Calculated properties

Q: What does r²SCAN+rVV10 give for CuSr2O2Br2 (space group No. 139) (at 300 K)?
A: The median group velocity of heat-carrying phonons along the direction of lowest thermal conductivity is 0.96 km s⁻¹ and the median heat-carrier lifetime in the least thermally conductive direction is 6.8 ps.

Q: What does r²SCAN with spin–orbit coupling give for holes in SrSn2As2 (space group R-3m) (remark: The undoped crystal's own electrons and holes change the coefficient by 10 μV/K or more up to 10¹⁹ per cm³ at 300 K, up to 10²⁰ at 600 K and up to 10²⁰ at 900 K, and the second set's often at heavier doping and lower temperature too. Those values, of which some even have their sign reversed, hang on the gap, and on giving electrons and holes the same relaxation time. r2SCAN usually makes a gap too narrow. HSE06 gives these bands a gap of 0.03 eV)?
A: The (S²σ/τ)_max at T = 300 K is 5.5 ×10¹⁰ W/(m K² s), the (S²σ/τ)_max at T = 600 K is 16 ×10¹⁰ W/(m K² s) and the (S²σ/τ)_max at T = 900 K is 24 ×10¹⁰ W/(m K² s).

Task: estimate the r2SCAN result for NiHf6Sb2 (space group No. 189).
Answer: ωp (E ∥ a) 1.4 eV and c-axis plasma frequency 5.4 eV

Q: What does r²SCAN with spin–orbit coupling give for p-type carriers in CuLa3SiSe7 (space group No. 173)?
A: The S at carrier concentration 1e+18 cm⁻³ and T = 600 K is 643 μV K⁻¹, the S at carrier concentration 1e+19 cm⁻³ and T = 600 K is 446 μV K⁻¹, the S at carrier concentration 1e+20 cm⁻³ and T = 600 K is 254 μV K⁻¹ and the S at carrier concentration 1e+21 cm⁻³ and T = 600 K is 84 μV K⁻¹.

Q: What does r2SCAN give for RuTe2O6 (space group No. 14) (at 300 K)?
A: The lattice component of thermal conductivity (κl) is 4.7 W m-1 K-1, the lattice contribution to thermal conductivity in the isotopically pure limit is 4.8 W m-1 K-1, the lattice thermal conductivity at a grain size of 100 nm is 3.1 W m-1 K-1, the lattice thermal diffusivity αL is 2.4 mm²/s, the ρc_v is 1.93 MJ/(m³ K) and the heat-capacity-weighted anharmonic linewidth (% of frequency) is 1.6.

Q: What does HSE06 with spin–orbit coupling give for electron carriers in VCuO4 (space group No. 74)?
A: The S at carrier concentration 1e+18 cm⁻³ and T = 900 K is -823 μV K⁻¹, the S at carrier concentration 1e+19 cm⁻³ and T = 900 K is -625 μV K⁻¹, the S at carrier concentration 1e+20 cm⁻³ and T = 900 K is -426 μV K⁻¹ and the S at carrier concentration 1e+21 cm⁻³ and T = 900 K is -226 μV K⁻¹.

Q: What does r²SCAN with spin–orbit coupling give for electrons in Sr3W2O9 (space group R-3c) (remark: The electrons are so heavy that they may hop rather than move in bands, which the calculation assumes)?
A: The S at carrier concentration 1e+18 cm⁻³ and T = 900 K is -824 μV K⁻¹, the S at carrier concentration 1e+19 cm⁻³ and T = 900 K is -626 μV K⁻¹, the S at carrier concentration 1e+20 cm⁻³ and T = 900 K is -427 μV K⁻¹ and the S at carrier concentration 1e+21 cm⁻³ and T = 900 K is -228 μV K⁻¹.

Q: What does r²SCAN+rVV10 give for K2SnAs2S6 (space group P-3) (at 600 K)?
A: The frequency at 50% cumulative lattice thermal conductivity for 100 nm grains is 42 cm^-1 and the frequency at 90% cumulative lattice thermal conductivity for 100 nm grains is 122 cm^-1.

Task: estimate the r2SCAN result for ZrScAgS4 (space group No. 74).
Answer: root-mean-square displacement of silver atoms along a at 298 K 0.118 angstrom, √⟨u_b²⟩ of Ag at 298 K 0.129 angstrom, square root of the c-axis mean-square displacement (MSD) of Ag at 298 K 0.122 angstrom, root-mean-square displacement of scandium atoms along a at 298 K 0.105 angstrom, √⟨u_b²⟩ of Sc at 298 K 0.098 angstrom and square root of the c-axis mean-square displacement (MSD) of Sc at 298 K 0.100 angstrom

Task: estimate the r²SCAN with spin–orbit coupling result for p-type carriers in beta-ZnB4O7.
Answer: (S²σ/τ)_max at T = 300 K 9.9 ×10¹⁰ W/(m K² s), (S²σ/τ)_max at T = 600 K 23 ×10¹⁰ W/(m K² s) and (S²σ/τ)_max at T = 900 K 33 ×10¹⁰ W/(m K² s)

Q: What does r²SCAN and r²SCAN+rVV10 give for Ge2TeS2 (space group Cc) (remark: signs depend on the cell's orientation)?
A: The ionic part of the EO coefficient r62 is 6.39 pm/V, the ionic part of the EO coefficient r21 is 7.37 pm/V, the ionic part of the EO coefficient r11 is 6.59 pm/V, the ionic part of the EO coefficient r53 is -0.49 pm/V, the ionic part of the EO coefficient r31 is 0.45 pm/V and the ionic part of the EO coefficient r13 is -0.77 pm/V.

Q: What does r²SCAN and r²SCAN+rVV10 give for Sb2TeSe2 (space group No. 160)?
A: The high-frequency relative permittivity is 25.9, the ionic permittivity is 102, the refractive index is 5.09, the birefringence Δn is 1.440, the R (below Eg) is 0.451 and the electronic dipole polarizability is 30.9 Å³ per formula unit.

Q: What does r2SCAN give for ZrS (space group P4/nmm)?
A: The slope of ω(P) for the highest-energy phonon is 4.2 cm-1/GPa, the γi of the highest-frequency mode is 1.72, the min. Grüneisen γ (modes ≥ 50 cm-1) is 0.16 and the incompressibility is 119 GPa.

Q: What does HSE06 with spin–orbit coupling give for holes in SrAlGeF (space group P4/nmm)?
A: The S at carrier concentration 1e+18 cm⁻³ and T = 300 K is 35 μV K⁻¹, the S at carrier concentration 1e+19 cm⁻³ and T = 300 K is 41 μV K⁻¹, the S at carrier concentration 1e+20 cm⁻³ and T = 300 K is 82 μV K⁻¹ and the S at carrier concentration 1e+21 cm⁻³ and T = 300 K is 33 μV K⁻¹.

Q: What does r2SCAN give for MoSnO4 (space group No. 109) (at 300 K)?
A: The lattice thermal conductivity κL of an individual 100 nm crystallite along the a axis is 13 W m-1 K-1, the lattice thermal conductivity along the b axis within a single 100 nm grain is 13 W m-1 K-1 and the c-axis lattice thermal conductivity of a single 100 nm grain is 16 W m-1 K-1.

Task: estimate the r2SCAN result for Rh4Mg3Si (space group No. 139).
Answer: TCR at 300 K 0.38 % per K, resistivity ρ at T = 77 K 0.64 uOhm cm, 8 nm wire resistivity at 300 K along the best of three axes 18 uOhm cm, current-weighted MFP at 300 K 25 nm, Drude momentum relaxation time at 300 K 30 fs and Wiedemann–Franz electronic thermal conductivity at 300 K 160 W m-1 K-1

Task: estimate the r2SCAN result for PtIn8O8 (space group Fm-3m).
Answer: E above hull 0.0 meV atom⁻¹, crystal binding energy relative to isolated atoms 4.37 eV per atom, theoretical density 7.64 g/cc and formation energy with SOC -1.568 eV per atom

Q: What does r²SCAN+U give for Ga2CrVO6 (space group R3) (at 600 K)?
A: The frequency at 50% cumulative lattice thermal conductivity for 100 nm grains is 105 cm^-1 and the frequency at 90% cumulative lattice thermal conductivity for 100 nm grains is 304 cm^-1.

Q: What does r2SCAN give for tetragonal LaOF?
A: The electron polaron coupling constant α is 7.38, the Fröhlich coupling constant α for holes is 5.63 and the mean polar LO phonon energy is 60 meV.

Q: What does HSE06 with spin–orbit coupling give for electron carriers in Ba4B2ON4 (space group No. 64)?
A: The (S²σ/τ)_max at T = 300 K is 16 ×10¹⁰ W/(m K² s), the (S²σ/τ)_max at T = 600 K is 26 ×10¹⁰ W/(m K² s) and the (S²σ/τ)_max at T = 900 K is 35 ×10¹⁰ W/(m K² s).

Task: estimate the r²SCAN with spin–orbit coupling result for p-type carriers in SrO2 (space group No. 15).
Answer: S at carrier concentration 1e+18 cm⁻³ and T = 900 K 901 μV K⁻¹, S at carrier concentration 1e+19 cm⁻³ and T = 900 K 703 μV K⁻¹, S at carrier concentration 1e+20 cm⁻³ and T = 900 K 504 μV K⁻¹ and S at carrier concentration 1e+21 cm⁻³ and T = 900 K 306 μV K⁻¹

Task: estimate the r2SCAN result for Pd2La2O7 (space group No. 227).
Answer: mean atomic volume 13 Å3/atom

Q: What does r2SCAN give for GaLiAs2O7 (space group No. 5)?
A: The frequency of the highest phonon mode is 1013 cm^-1, the frequency of the highest longitudinal optical (LO) mode at the Γ point is 1013 cm^-1, the mean phonon frequency is 413 cm^-1, the Debye temperature from the mean phonon frequency is 793 K, the largest phonon band gap is 179 cm^-1 and the zero-point energy (ZPE) is 76.9 meV atom⁻¹.

Task: estimate the r²SCAN and r²SCAN+rVV10 result for InAgGeTe4 (space group No. 82).
Answer: refractive index for light polarized perpendicular to the c axis 3.336 and nc 3.344

Q: What does r²SCAN+U and HSE06 give for U2O9P2 (space group No. 64)?
A: The static k value is 9.

Q: What does r²SCAN with spin–orbit coupling give for electrons in NbRhGe (space group Pnma) (remark: The undoped crystal's own electrons and holes change the coefficient by 10 μV/K or more up to 10²¹ per cm³ at 300 K, up to 10²¹ at 600 K and up to 10²¹ at 900 K, and the second set's often at heavier doping and lower temperature too. Those values, of which some even have their sign reversed, hang on the overlap, and on giving electrons and holes the same relaxation time. HSE06 gives these bands no gap)?
A: The S at carrier concentration 1e+18 cm⁻³ and T = 900 K is 13 μV K⁻¹, the S at carrier concentration 1e+19 cm⁻³ and T = 900 K is 12 μV K⁻¹, the S at carrier concentration 1e+20 cm⁻³ and T = 900 K is 11 μV K⁻¹ and the S at carrier concentration 1e+21 cm⁻³ and T = 900 K is -10 μV K⁻¹.

Q: What does r2SCAN give for PtSi (space group No. 140)?
A: The ωp (E ∥ a) is 2.7 eV and the c-axis plasma frequency is 4.0 eV.
When PtSi (Pnma) is measured, the plasma energy is 3.69 eV (film, IR ellipsometry).

Task: estimate the r2SCAN result for IrYSr3O6 (space group No. 167).
Answer: electron polaron coupling constant α 3.60, binding energy of the electron polaron 185 meV, Fröhlich coupling constant α for holes 4.90, polaronic binding energy of a hole 265 meV and mean polar LO phonon energy 50 meV

Task: estimate the r2SCAN result for RhPTe (space group No. 198).
Answer: average Rh vibrational frequency ωav 190 cm^-1, average P vibrational frequency ωav 319 cm^-1 and average Te vibrational frequency ωav 159 cm^-1

Task: estimate the HSE06 with spin–orbit coupling result for holes in ZrIrBi (space group F-43m).
Answer: S at carrier concentration 1e+18 cm⁻³ and T = 900 K 465 μV K⁻¹, S at carrier concentration 1e+19 cm⁻³ and T = 900 K 455 μV K⁻¹, S at carrier concentration 1e+20 cm⁻³ and T = 900 K 269 μV K⁻¹ and S at carrier concentration 1e+21 cm⁻³ and T = 900 K 131 μV K⁻¹

Q: What does HSE06 with spin–orbit coupling give for TaO2 (space group No. 88)?
A: The σ/τ at zero doping and T = 900 K is 0.0038 ×10¹⁸ per Ω m s.

Q: What does r2SCAN give for NbInO4 (space group No. 30) (at 300 K)?
A: The lattice component of thermal conductivity (κl) is 8.7 W m-1 K-1, the lattice contribution to thermal conductivity in the isotopically pure limit is 8.7 W m-1 K-1, the lattice thermal conductivity at a grain size of 100 nm is 5.5 W m-1 K-1, the lattice thermal diffusivity αL is 3.4 mm²/s, the ρc_v is 2.60 MJ/(m³ K) and the heat-capacity-weighted anharmonic linewidth (% of frequency) is 1.7.